Measurements on Ag3F8 (P21/c) find a volume of 13.71 Å³/atom (diffraction).
Task: estimate the HSE06 result for Ag3F8 in P-1.
Answer: volume 15.6 Å³/atom

Q: What does PBE give for magnesium iodide in P-3m1?
A: The net moment is 0.00 μB/atom.

Q: What does r²SCAN+rVV10 give for Ni2SeI in Pmmn?
A: The density is 6.40 g/cm³, the energy above competing phases is 159 meV/atom, the cohesive energy is 3.65 eV/atom and the states at Fermi level is 0.75 per eV per atom.

Q: What does r2SCAN give for Sn5NbLa3 in P63/mcm?
A: The net moment is 0.00 μB/atom.

Task: estimate the r²SCAN+rVV10 result for Rb3Te2S in P-62m.
Answer: bulk modulus 16 GPa

Q: What does PBE give for Al6CoNd2 in Fm-3m?
A: The energy of formation is -0.48 eV/atom.

Q: What does r2SCAN give for PmAu5Zn in P42/mmc?
A: The volume is 19.1 Å³/atom.

Q: What does HSE06 give for SnTl4Te3 in R-3m?
A: The calculated band gap is 0.00 eV.

Task: estimate the r²SCAN+rVV10 result for TlInCl2 in R-3m.
Answer: volume 31.9 Å³/atom

Task: estimate the r²SCAN+U result for PbFeF7 in C2/c.
Answer: density 5.40 g/cm³

Task: estimate the r²SCAN+U result for Bi2CoFeO6 in Pmn21.
Answer: energy of formation -1.40 eV/atom

Experimentally, Au2O3 (Fdd2) has a formation enthalpy of -12.98 kJ/mol (298 K).
Task: estimate the r²SCAN+rVV10 result for gold(III) oxide in Fdd2.
Answer: energy of formation -0.17 eV/atom